{"formula": "indium gallium aluminum antimonide InGaAlSb3", "sg": "No. 156", "xc": "PET-OMAD-S (machine-learned potential)", "modulus of rigidity (Hill average) [GPa]": 23.25, "isotropic Young's modulus in the Voigt–Reuss–Hill (VRH) scheme [GPa]": 59.81, "elastic constant C11 [GPa]": 78.28, "elastic constant C12 [GPa]": 32.62, "elastic constant C13 [GPa]": 26.01, "elastic constant C33 [GPa]": 93.71}
{"formula": "Nb4SiCN2", "sg": "No. 12", "xc": "SevenNet-0 (machine-learned potential)", "bulk elastic modulus [GPa]": 167}
{"formula": "Al2CS", "sg": "No. 160", "case": "+2% [11-20] uniaxial strain", "xc": "optB86b-vdW", "energy difference ΔE with respect to the unstrained lattice [meV atom⁻¹]": 3.501, "uniaxial normal stress (compression negative) [GPa]": 3.606}
{"formula": "Cu4InGa3O8", "sg": "P-3m1", "case": "+3% biaxial strain in the (0001) plane", "xc": "PBE", "theoretical direct band gap [eV]": 0.885}
{"formula": "ordered PbS0.5Se0.5", "sg": "No. 25", "xc": "PBE", "volume per atom [Å^3/atom]": 29}
{"formula": "sodium copper chromium oxide Na4Cu2CrO6", "sg": "No. 8", "xc": "PBE+U", "net magnetization [Bohr magnetons per atom]": 0.3}
{"formula": "spinel cadmium dichromium tetraoxide", "sg": "No. 227", "case": "magnetic ordering: ferromagnetic", "xc": "PBEsol+U", "largest local spin magnetic moment μ_spin [μ_B]": 2.974}
{"formula": "FeSe", "case": "sheet, -0.8% biaxial strain in its plane", "xc": "PBE", "remark": "doubtful", "minimum optical phonon frequency ω_min at the Γ point (imaginary modes negative) [cm⁻¹]": 143.4}
{"formula": "diarsenic triselenide", "case": "2D slab", "xc": "PBE", "mean nearest-neighbour distance [angstrom]": 2.678, "thickness excluding van der Waals radii [angstrom]": 6.469, "a [angstrom]": 3.808, "mean bond length between the As site and its 6 nearest neighbours [angstrom]": 2.732}
{"formula": "WMo", "sg": "Cmmm", "case": "-3% biaxial strain in the (100) plane", "xc": "LDA (VWN)", "electronic density of states near the Fermi level (within about 0.2 eV) [states/eV per atom]": 0.556}
{"formula": "B2 NiMn", "experiment": "volume = 13.23 Å³/atom (diffraction)", "xc": "PBEsol", "volume per atom [Å^3/atom]": 12}
{"formula": "indium gallium aluminum nitride In3GaAlN5", "sg": "No. 8", "xc": "MACE-MPA-0 (machine-learned potential)", "bulk elastic modulus [GPa]": 161}
{"formula": "Ge3Si", "sg": "P3m1", "case": "+2.4% biaxial strain in the (0001) plane", "xc": "rev-vdW-DF2", "volume per atom [Å^3/atom]": 24}
{"formula": "indium copper gallium oxide InCuGa2O4", "sg": "No. 187", "xc": "MACE-MPA-0 (machine-learned potential)", "minimum optical phonon frequency ω_min at the Γ point (imaginary modes negative) [cm⁻¹]": 42.17}
{"formula": "cuprite red copper oxide", "experiment": "volume = 12.97 Å³/atom (diffraction)", "xc": "MACE-MPA-0 (machine-learned potential)", "volume per atom [Å^3/atom]": 13}
{"formula": "barium vanadium niobium oxide Ba2VNbO6", "sg": "No. 123", "case": "+0.75% [001] uniaxial strain", "xc": "MACE-MPA-0 (machine-learned potential)", "energy difference ΔE with respect to the unstrained lattice [meV atom⁻¹]": 0.314, "uniaxial normal stress (compression negative) [GPa]": 0.976}
{"formula": "ordered Mg0.5Zn0.5Se", "sg": "No. 166", "case": "+1% [0001] uniaxial strain", "xc": "WC", "remark": "doubtful: the gap is so narrow that the bands may be inverted", "hole conductivity effective mass (directional harmonic mean) [m_e]": 0.583}
{"formula": "ScCd2", "sg": "Fd-3m", "xc": "PET-MAD-S 1.6 (machine-learned potential)", "ΔEf [eV per atom]": -0.2}
{"formula": "Mn4Ni3Pd intermetallic", "sg": "No. 229", "case": "+1% (111) biaxial strain", "xc": "LDA", "volume per atom [Å^3/atom]": 12}
{"formula": "CoGaAl2O6", "sg": "R3", "xc": "PBE+U", "a [angstrom]": 4.875, "lattice constant c [angstrom]": 13.24}
{"formula": "TiS2", "case": "sheet", "xc": "PBE", "ionization potential (IP) [eV]": 5.8}
{"formula": "SnPt2S3Se3", "sg": "No. 156", "xc": "rev-vdW-DF2", "a [angstrom]": 3.700, "lattice constant c [angstrom]": 16.00, "ρ [g/cm^3]": 7.371, "mean nearest-neighbour distance [angstrom]": 2.533}
{"formula": "rutile iridium(IV) oxide", "case": "-3% [110] uniaxial strain", "experiment": "unstrained IrO2 (rutile, P42/mnm): highest zone-centre phonon = 752 cm⁻¹ (Raman scattering)", "xc": "optB88-vdW", "remark": "without LO-TO splitting", "top zone-centre optical mode [cm⁻¹]": 810}
{"formula": "ZnGeO2", "sg": "No. 129", "xc": "rVV10", "remark": "doubtful", "hole conductivity effective mass (directional harmonic mean) [m_e]": 0.931}